First-principles data

Formula & Symmetry & Case & Functional & Remark & Result & experiment \\
\hline
Li2PdO2 & Immm & on the lattice of Li2CuO2 & HSEsol & - & calculated energy band gap 3.19 eV & - \\
3C-silicon carbide & F-43m & +1.5% isotropic strain within the (001) plane & Tersoff (force field) & - & cell volume per atom 10.5 Å³ per atom & unstrained SiC (F-43m): volume = 10.35 Å³/atom (diffraction) \\
trigonal NiPdGe & P3m1 & - & PET-OMat-S (machine-learned potential) & - & wavenumber of the lowest-lying optical phonon at the Brillouin zone centre (negative if imaginary) 80.57 1/cm & - \\
trigonal ordered Mg0.5Zn0.5O & P3m1 & under uniaxial strain of -3% in the [0001] direction & rigid-ion Morse (force field) & - & E_strain 1.821 meV atom⁻¹; uniaxial stress σ (positive in tension) -1.359 GPa & - \\
orthorhombic AlIn2N3 & Immm & - & DFT-r2SCAN & - & cell volume per atom 11.3 Å³ per atom & - \\
AlN & Fm-3m & - & DFT-PBEsol & - & mean electronic dielectric constant ε∞ 5.192 & AlN (P63mc): electronic permittivity = 4.6 \\
trigonal ordered Ga0.5Al0.5P & P3m1 & P = 6 GPa & DFT-PBEsol & - & wavenumber of the lowest-lying optical phonon at the Brillouin zone centre (negative if imaginary) 63.81 1/cm & - \\
rhombohedral HfSi3C4 & R3m & - & PET-OMAD-S+D3(BJ) (machine-learned potential) & - & E_form -0.12 eV/atom & - \\
rock salt scandium antimonide & Fm-3m & under uniaxial strain of -2% in the [001] direction & SevenNet-0 (machine-learned potential) & - & cell volume per atom 25.6 Å³ per atom & unstrained ScSb (Fm-3m): volume = 25.05 Å³/atom (diffraction) \\
monoclinic AlCuAg & C2/m & - & PBEsol+D3(BJ) & - & density of states N(E) averaged over approximately EF ± 0.2 eV 0.242 states/eV per atom & - \\
monoclinic AlGaCu2O4 & P2/m & keeping the Cu2InAlO4 lattice & DFT-PBE & without LO-TO splitting & highest optical phonon frequency at Γ 634 1/cm & - \\
rhombohedral MnSr4O6 & R-3c & - & PBE+U & - & calculated Eg sampled on the k-grid (possibly larger than the full-zone gap, set to 0 when less than 0.1 eV) 2.02 eV & - \\
orthorhombic ordered Ta0.5Nb0.5Si & Immm & - & DFT-PBEsol & - & transverse elastic wave velocity in the polycrystal 3.118 km/s; Debye temperature from elastic constants 416.7 K & - \\
trigonal Ni4Co3Ge4 & P3m1 & - & MACE-MPA-0 (machine-learned potential) & - & E_form -0.20 eV/atom & - \\
orthorhombic Sn2ZnMgH6 & Amm2 & - & rev-vdW-DF2 & - & mass per unit volume 3.064 g/cm³; mean NN distance 1.673 Å; length of lattice vector a 6.504 Å; unit-cell parameter b 3.022 Å; c-axis length 18.37 Å; avg. NN distance at the Zn site (4 neighbors) 2.292 Å & - \\
hexagonal Pd6ZnBBi & P-6 & - & SevenNet-l3i5 (machine-learned potential) & without LO-TO splitting & highest optical phonon frequency at Γ 425 1/cm & - \\
tetragonal Ti2CaSrO6 & I-42m & -3.6% isotropic strain within the (001) plane & DFT-r2SCAN & without LO-TO splitting & highest optical phonon frequency at Γ 874 1/cm & - \\
monoclinic V2CuMnO7 & C2 & - & SevenNet-l3i5 (machine-learned potential) & - & wavenumber of the lowest-lying optical phonon at the Brillouin zone centre (negative if imaginary) 48.58 1/cm & - \\
Mo7RuN8 & P-3m1 & - & DFT-r2SCAN & - & density of states N(E) averaged over approximately EF ± 0.4 eV 0.463 states/eV per atom & - \\
rhombohedral molybdenum disulfide & - & P = 0.5 GPa & PBE+D3(BJ) & - & calculated Eg (direct) 1.785 eV & - \\
Pb3HfTi2O9 & P-3m1 & - & DFT-r2SCAN & - & harmonic average of the effective mass of holes over crystal directions 0.495 m_e & - \\
orthorhombic VTiW2Se8 & Cmm2 & - & DFT-PBEsol & - & E_form -0.46 eV/atom & - \\
ZrHf7Si8 & Pmmm & at 16 GPa & DFT-PBEsol & - & density of states N(E) averaged over approximately EF ± 0.4 eV 0.407 states/eV per atom & - \\
tetragonal SnTiHfSiO8 & I-4m2 & P = 12 GPa & DFT-PBEsol & - & cell volume per atom 10.8 Å³ per atom & - \\